Simulation summary

* Li2CrF4 (C2/m): r2SCAN+U volumetric mass density 3.02 g/cm³, E_compound − E_competing phases 141 meV atom⁻¹
* BaDyS2 (#227): PBEsol formation enthalpy -2.12 eV atom⁻¹
* ScTa2NSe5 (P-1): r2SCAN+rVV10 cell volume per atom 22.6 Å³/atom
* Sn3SeS2 (#14): r2SCAN cell volume per atom 26.6 Å³/atom
* Na3SrB5O10 (P-1): r2SCAN+rVV10 cell volume per atom 11.4 Å³/atom [experiment: volume = 11.77 Å³/atom (250 K, diffraction)]
* AcRhBi (#216): the learned potential PET-MAD, at its own relaxed structure and not DFT's MLIP-relaxed volume 29.17 Å³/atom, formation energy from a machine learning potential at its own optimized geometries -0.656 eV atom⁻¹, machine-learned force field energy above the hull of competing phases at MLFF-optimised geometries 166 meV atom⁻¹
* NiGa2 (#225), wavelength: 800, thickness: 10: PBE CIELAB chroma 15, α_sol (flat surface) 28 %, light transmittance τv for a 10-nm-thick layer 27 %, width of the energy window where the principal components of Re ε differ in sign 0.00 eV
* RaLaAgCl6 (#174): r2SCAN+rVV10 formation enthalpy -2.39 eV atom⁻¹
* La3NiCl3 (#221): r2SCAN+rVV10 largest local moment 0.28 μ_B, volume magnetization μ0M 0.00 T, magnitude of the spin polarisation of the Fermi-level density of states 0.0 %, E(lowest non-FM order) − E(FM) -20.8 meV per magnetic atom
* BaPb2Cl6 (#189): r2SCAN+rVV10 calculated bandgap energy 3.68 eV
* TaWH3 (#129), element: H: a learned potential, harmonic, on a structure that the potential relaxed and DFT didn't wavenumber of the lowest-lying q = 0 optical phonon computed with an ML potential (negative for an unstable mode) 69 cm⁻¹, ω_max(Γ) (MLIP, no LO-TO splitting) 1402 cm⁻¹, phonon ω_min over cell-doubling q (ML potential, < 0 if imaginary) 38 cm⁻¹, largest imaginary phonon frequency from a machine-learning potential (given as negative, 0 if none) 0 cm⁻¹, highest phonon wavenumber calculated with a machine-learning force field 1459 cm⁻¹, average phonon frequency from a machine-learning interatomic potential 834 cm⁻¹
* calcium pyroniobate (#4): evGW0 from r2SCAN minimum direct band gap (evGW0) 5.37 eV
* RbSbB6O12 (R-3c): r2SCAN+rVV10 volumetric mass density 3.50 g/cm³, cohesive energy of the solid 6.22 eV atom⁻¹
* scandium orthoborate (#36): r2SCAN magnetization M 0.00 Bohr magnetons per atom
* sodium lanthanum oxide (#166): r2SCAN high-frequency dielectric constant 3.58, lowest optical phonon frequency 103 cm⁻¹, highest zone-centre vibrational frequency including the LO shift 515 cm⁻¹, Na vibrational wavenumber (in phase with its own images) 156 cm⁻¹
* LiTc3Pd2 (#187): PBEsol electron-phonon-coupling-weighted log-average phonon energy 18.5 meV, clean-limit London penetration depth 46 nm, ξ0 (clean limit) 33 nm, relative width of the superconducting gap distribution on the Fermi surface 72 %, product λ⟨ω²⟩ of EPC constant and mean square phonon frequency 347 meV², clean-limit depairing current density 144 MA/cm²